First-principles data

At the PBE+U level, tetragonal Gd₂Pd₂Bi (P4/mbm) shows a largest on-site spin moment of 6.960 μ_B.
According to DFT-PBE, orthorhombic HfTiNb₂Si₄ (Pmmm) has a mean density of states in a window of roughly ±0.2 eV centred on EF of 0.538 states/eV per atom.
According to optB88-vdW, beta-trisilicon tetranitride (P6₃/m) (at 3 GPa) has a calculated min. direct gap of 4.623 eV. In the lab, Si3N4 (cubic spinel, Fd-3m) at ambient pressure shows a band gap of 4.8 eV (powder, soft X-ray absorption and emission spectroscopy).
At the PET-OMat-S (machine-learned potential) level, Fe3Co3Mg2C2 (P4mm) (remark: without LO-TO splitting) shows a highest Γ-point phonon frequency of 680 1/cm.
At the PBE+D3(BJ) level, hexagonal mercury monoxide (+1.5% uniaxial strain along [1-100], other dimensions held) (remark: doubtful) shows a mean nearest-neighbour distance of 2.069 Å, a minimum first-shell coordination distance d_min of O of 2.068 Å and a maximum distance from O to its first-shell neighbors of 2.069 Å.
At the GFN1-xTB (tight binding) level, rhombohedral HfSi₅N₈ (R3̄m) shows an atomic volume of 9 Å³/atom.
At the DFT-PBEsol level, tetragonal lead(II) titanate shows a cell length a of 3.875 Å, a unit-cell edge length c of 4.190 Å, a ρ_calc of 7.997 g/cm^3 and a mean nearest-neighbour distance of 1.999 Å. When PbTiO3 (P4mm) is measured, a = 3.901, c = 4.15 Å (300 K, synchrotron powder XRD) and the density is 7.82 g/cm³ (macedonite, tetragonal perovskite).
According to MACE-MPA-0 (machine-learned potential), GdPt3 (Pm-3m) has a bulk modulus of 180 GPa.